Computed values

crystal	space group	case	functional	mean atomic volume [Å^3/atom]	lab value
Ag	C2/m	(001) biaxial strain, ε = -2.4%	DFT (PBE)	17.5	unstrained Ag (Fm-3m): volume = 17.05 Å³/atom (293 K, diffraction)
Co₄HfTaSi₄	Cmmm	-	RPBE	13.3	-
SnO2	P3221	-	MACE-MPA-0+D3(BJ) (machine-learned potential)	15.8	SnO2 (P42/mnm): volume = 11.91 Å³/atom (diffraction)
MnGa4	Im-3m	-3% uniaxial strain along [111]	SevenNet-0 (machine-learned potential)	17.5	-
AgFeO₂	R-3m	-	PET-OMat-S (machine-learned potential)	11.8	volume = 12.39 Å³/atom (diffraction)
TiNbN2	C2/m	-0.75% uniaxial strain along [010]	DFT (PBEsol)	9.9	-
ordered InAs₀.₅Sb₀.₅	P-4m2	-	MACE-MPA-0 (machine-learned potential)	32.9	-
Pb₂ZrRuO₆	P4mm	-	DFT (PBE)	13.8	-